AgCu3SiS4 (P-43m); PBE; E_form: -0.2 eV/atom
Hg3Re2O8S2 (R-3m); HSE06; net spin moment: 0.0 μ_B/atom
CdSeO4 (Cmcm); r2SCAN+rVV10; E_form: -1.0 eV/atom; vs expt.: CdSeO4 (phase not stated): formation enthalpy -1.094 eV/atom (298 K)
LiLaCu2P2 (P-3m1); HSE06; calculated energy band gap: 0.0 eV
LaTh2O4N (Cm); r2SCAN; V/N: 17 Å³/atom
Ba9Ni (R3m); r2SCAN; max. atomic moment: 0.13 μB; volume magnetization μ0M: 0.00 T; abs((N_↑ − N_↓)/(N_↑ + N_↓)) at EF: 51 %; min(E_non-FM) − EFM: 545 meV per magnetic atom
BiTeBr (P3m1); r2SCAN+D4; reaction energy for loss of bromine as a solid: 1.20 eV per Br atom; first-stage gravimetric bromine release capacity: 19.2 %
Li3Ti3Cl14 (P1); r2SCAN+U (remark: the magnetic order is undecided); max. atomic moment: 0.81 μB; volume magnetization μ0M: 0.02 T; min(E_non-FM) − EFM: 0.0 meV per magnetic atom
CuAlGe2P4 (I-4); r2SCAN+rVV10; calculated energy band gap: 1.0 eV
NiFeF6 (C2/m); r2SCAN+U; density ρ: 3.71 g/cm³
Ti2Co2Si (Immm); r2SCAN; net spin moment: 0.0 μ_B/atom
Ba3GaS4Cl (Pnma); r2SCAN+rVV10; V/N: 27 Å³/atom; vs expt.: volume 27.44 Å³/atom (153 K, diffraction)
K2NiVF6 (P4/mmm); r2SCAN+U+rVV10 fit to orders, mean field; mean-field T_N from exchange constants fitted to magnetic orderings: 184 K
Cs2Co2O5 (P-3c1); r2SCAN; density ρ: 3.63 g/cm³; cohesive energy Ec: 4.09 eV/atom
ordered KBr0.5Cl0.5 (Cmc2_1); HSEsol; V/N: 33 Å³/atom
Cs3TlCl6 (R-3c); r2SCAN; electronic part of the relative permittivity at the r²SCAN level: 2.65